Calculated properties

Task: estimate the r2SCAN+D3(BJ) result for VCa₂O₃ (Immm) (uniaxial strain ∥ [010]: +1.6%).
Answer: largest local magnetic moment (spin contribution) 2.322 Bohr magnetons, strain energy 2.587 meV atom⁻¹ and σ_uniaxial (tensile > 0) 4.165 GPa

Task: estimate the HSE06 result for NaNiO₂ (sodium nickel dioxide) (P2₁/c) ([100]–[010] shear strain: +4.5%).
Answer: largest local magnetic moment (spin contribution) 0.894 Bohr magnetons, strain energy 3.823 meV atom⁻¹ and shearing stress (τ) 2.799 GPa
Experimentally, unstrained NaNiO2 (monoclinic Jahn-Teller distorted layered structure, C2/m) has an ordered moment of 1 μB (powder, for Ni, neutron diffraction).

Q: What does LDA give for Nb₂FePb₃O₉ (P3̄m1)?
A: The largest local magnetic moment (spin contribution) is 0.000 Bohr magnetons.

Task: estimate the optB86b-vdW+U result for MnFrBr₂Cl (Cmcm) (remark: not the ground state).
Answer: largest local magnetic moment (spin contribution) 4.585 Bohr magnetons

Task: estimate the r2SCAN result for NiAg₂GeS₄ (I4̄).
Answer: largest local magnetic moment (spin contribution) 1.234 Bohr magnetons

Task: estimate the r2SCAN result for BaMo2O4 (I41/amd) (on the lattice of CaMo2O4).
Answer: largest local magnetic moment (spin contribution) 1.530 Bohr magnetons

Q: What does r2SCAN give for Fe₂Pb₂OS₂F₂ (I4/mmm) ((001) biaxial strain, ε = -1%)?
A: The largest local magnetic moment (spin contribution) is 3.397 Bohr magnetons, the strain energy is 1.965 meV atom⁻¹ and the average in-plane stress (tensile positive) is -1.853 GPa.

Task: estimate the PBEsol+SOC result for VCr3Se3S3 (P1) (remark: not the ground state).
Answer: largest local magnetic moment (spin contribution) 2.967 Bohr magnetons and largest orbital moment magnitude on any atom 0.027 Bohr magnetons

Q: What does PBEsol give for MnTiF6 (Fm-3m) (-1% uniaxial strain along [111])?
A: The largest local magnetic moment (spin contribution) is 4.301 Bohr magnetons, the strain energy is 0.197 meV atom⁻¹ and the σ_uniaxial (tensile > 0) is -0.405 GPa.

Q: What does HSE06 give for Mg2OsRuO8 (P2)?
A: The largest local magnetic moment (spin contribution) is 1.543 Bohr magnetons and the enthalpy of mixing ΔH_mix from the P2/c end members MgRuO₄ and MgOsO₄ is -133.4 meV atom⁻¹.

Task: estimate the B1WC result for Ba2RuInO6 (Fm-3m) (remark: not the ground state).
Answer: largest local magnetic moment (spin contribution) 2.024 Bohr magnetons

Q: What does HSE06 give for Nb₂FeSr₃O₉ (P3̄m1)?
A: The largest local magnetic moment (spin contribution) is 3.704 Bohr magnetons.

Task: estimate the r2SCAN result for VHfSi₂O₇ (C2) (under an applied pressure of 3 GPa).
Answer: largest local magnetic moment (spin contribution) 2.386 Bohr magnetons

Task: estimate the vdW-DF2 result for RuPbTeO₆ (P312) (under an applied pressure of 2.5 GPa).
Answer: largest local magnetic moment (spin contribution) 1.426 Bohr magnetons

Q: What does r2SCAN+rVV10 give for PtCoF₆ (R3̄) ((101̄0) biaxial strain, ε = +1.6%)?
A: The largest local magnetic moment (spin contribution) is 2.702 Bohr magnetons.

Task: estimate the HSE06 result for Mg₃MnSe₄ (P4̄2m).
Answer: largest local magnetic moment (spin contribution) 4.492 Bohr magnetons

Q: What does PBEsol+U give for SnMnTl₂Se₄ (I4̄2m)?
A: The largest local magnetic moment (spin contribution) is 4.534 Bohr magnetons.

Q: What does HSE06 give for stannite CoCu₂SiS₄ (remark: not the ground state)?
A: The largest local magnetic moment (spin contribution) is 2.583 Bohr magnetons.

Q: What does LDA+U give for ZnMnIn₂F₆ (Fm3̄m) ((110) biaxial strain, ε = +2%)?
A: The largest local magnetic moment (spin contribution) is 4.543 Bohr magnetons, the strain energy is 3.652 meV atom⁻¹ and the average in-plane stress (tensile positive) is 2.102 GPa.

Task: estimate the HSE06 result for SnMnSr₂O₆ (I4/m) ((001) biaxial strain, ε = -1.2%).
Answer: largest local magnetic moment (spin contribution) 2.711 Bohr magnetons, strain energy 3.612 meV atom⁻¹ and average in-plane stress (tensile positive) -4.070 GPa

Q: What does r2SCAN+rVV10 give for CoGe₂I₆ (C2/m)?
A: The largest local magnetic moment (spin contribution) is 2.530 Bohr magnetons.

Task: estimate the HSE06 result for VCdCaO₄ (Cm).
Answer: largest local magnetic moment (spin contribution) 0.857 Bohr magnetons

Q: What does r2SCAN+rVV10 give for AuCrSc₂C (P4/mmm) (under an applied pressure of 4 GPa) (remark: doubtful: differences from other cells or methods may come from unequal k-meshes, smearings or other settings)?
A: The largest local magnetic moment (spin contribution) is 2.273 Bohr magnetons.

Task: estimate the PBEsol+SOC result for VMoTe₄ (P6̄m2) (uniaxial strain ∥ [11̄00]: -4.5%).
Answer: largest local magnetic moment (spin contribution) 0.901 Bohr magnetons and largest orbital moment magnitude on any atom 0.037 Bohr magnetons